compound & space group & system & experiment & method & remark & volume [Å³ per atom] \\
\hline
Hf2 O6 Pb1 Sr1 & #225 & - & - & SevenNet-l3i5 (machine-learned potential) & - & 14 \\
In1 N2 Sc1 & #123 & - & - & SevenNet-0 (machine-learned potential) & - & 12 \\
Bi2 Pd1 Pt1 Y2 & #160 & - & - & PBE & - & 26 \\
W & Im-3m & - & volume = 15.85 Å³/atom (298 K, diffraction) & PBE & - & 16 \\
ReMoO6 & P4/mmm & - & - & PBEsol & - & 13 \\
Ga1 In3 Pt2 & #115 & at a pressure of 3 GPa & - & PET-OMAD-S (machine-learned potential) & - & 20 \\
Co1 Gd2 Ni2 Si6 & #10 & - & - & PBE+U & - & 16 \\
simple cubic Sb & - & at a pressure of 0.5 GPa & Sb (Pm-3m) at ambient pressure: volume = 31.55 Å³/atom (diffraction) & PBE & - & 30 \\
B2 AgZn & - & - & volume = 15.72 Å³/atom (diffraction) & PBEsol & - & 15 \\
hexagonal LiO & #194 & uniaxial strain ε = -0.8% along [11$\bar{2}$0] & unstrained LiO (P63/mmc): volume = 8.37 Å³/atom (diffraction) & PET-OMat-S (machine-learned potential) & - & 8 \\
MgAl2ZrO6 & P4/mmm & - & - & PBEsol & - & 9 \\
La1 Lu1 O3 & #156 & -1.6% equibiaxial strain in (0001) & - & PBEsol & - & 14 \\
B1 N1 & #187 & -1.6% equibiaxial strain in (0001) & unstrained B1 N1 (F-43m): volume = 5.91 Å³/atom (diffraction) & GFN1-xTB (tight binding) & - & 9 \\
PbTa4C4Sn & P3m1 & - & - & MACE-MPA-0 (machine-learned potential) & - & 17 \\
Li2VO3 & Cc & spins alternating (100) planes & - & PBE & - & 9 \\
Bi2 Pb2 Se5 & #164 & - & - & GFN1-xTB (tight binding) & - & 26 \\
Fe4Co3Ni & P4/mmm & +1% uniaxial strain along [110] & - & PBE & - & 12 \\
RbAsF6 & R-3 & -0.8% uniaxial strain along [0001] & - & PBE+D3 & doubtful: this method may have relaxed the cell to another structure than the given one & 16 \\
Bi2 Ga1 In1 O6 & #187 & at a pressure of 3 GPa & - & PET-MAD-S 1.6 (machine-learned potential) & - & 14 \\
Cu3 Na1 O2 & #166 & at a pressure of 5 GPa & - & PBEsol & - & 14 \\
Hf3 N5 Ti2 & #166 & uniaxial strain ε = -1% along [11$\bar{2}$0] & - & MACE-MPA-0 (machine-learned potential) & - & 11 \\
Co2 Fe3 Ni1 & #123 & -3% equibiaxial strain in (001) & - & MEAM (force field) & - & 12 \\
Ge1 Si1 & #156 & - & - & PBEsol & - & 21 \\
C2 Hf1 N3 Ti4 & #160 & -0.5% equibiaxial strain in (0001) & - & PBEsol & - & 10 \\